DFT results

We ran r2SCAN+rVV10 on Ag (100) (Fm-3m) on a NbO (100) (Pm-3m) substrate and found that its work of interfacial separation is 2.72 J/m², its shortest interatomic distance across the interface is 2.58 Å and its contact potential difference Φ(film) − Φ(substrate) is 0.985 eV.
We ran r2SCAN+rVV10 with HSE06 band edges on a film of CaCN2 (01-12) (R-3m) on MoSe2 (0001) (P63/mmc) and found that its valence band lineup (film measured from the substrate) is -0.261 eV and its conduction band lineup (film measured from the substrate) is 3.19 eV.
When GeO2 (110) (P42/mnm) on a BN (110) (F-43m) substrate is calculated with r2SCAN+rVV10, the work of interfacial separation is 0.263 J/m², the shortest interatomic distance across the interface is 1.46 Å and the interface dipole potential step ΔV is -0.703 eV.
When BiTe (P-3m1) is measured, the formation enthalpy is -34 kJ/mol (298 K, EMF of concentration cells). We ran r2SCAN+rVV10 on BiTe (P-3m1) and found that its formation energy is -0.23 eV per atom.
When Ta2Te3 (20-1) (C2/m) on a LaCu2 (10-11) (P6/mmm) substrate is calculated with r2SCAN+rVV10, the work of interfacial separation is 1.19 J/m², the shortest interatomic distance across the interface is 2.62 Å and the contact potential difference Φ(film) − Φ(substrate) is 1.63 eV.
When C2/m Ni3Sn4(001) on P4/nmm ThOS(001) is calculated with r2SCAN+rVV10 (remark: this method failed a lab check: work of separation), the work of interfacial separation is 0.848 J/m².
We ran r2SCAN+rVV10 on ScTe (10-13) (P63/mmc) on a Nb2Se9 (010) (P-1) substrate (remark: this method failed a lab check: work of separation) and found that its work of interfacial separation is 1.90 J/m².
When Fm-3m Pb(110) on Fm-3m CoO(100) is calculated with r2SCAN+rVV10, the shortest interatomic distance across the interface is 2.85 Å and the interface dipole potential step ΔV is 0.197 eV.
When CdF2 (110) (Fm-3m) on a GaN (11-20) (P63mc) substrate, coincidence cell 3 is calculated with r2SCAN+rVV10, the work of interfacial separation is 1.34 J/m², the shortest interatomic distance across the interface is 1.90 Å and the interface dipole potential step ΔV is -1.15 eV.
We ran r2SCAN+rVV10 on AlF3 (10-14) (R-3c) on a CuRhO2 (10-14) (R-3m) substrate and found that its shortest interatomic distance across the interface is 1.73 Å.
We ran r2SCAN+rVV10 with HSE06 band edges on a film of CdTe (110) (F-43m) on Na3OCl (100) (Pm-3m) and found that its valence band lineup (film measured from the substrate) is 1.26 eV and its conduction band lineup (film measured from the substrate) is -1.11 eV.
When N2Ti3 (R-3c) is calculated with DFT (r2SCAN), the incompressibility is 241 GPa.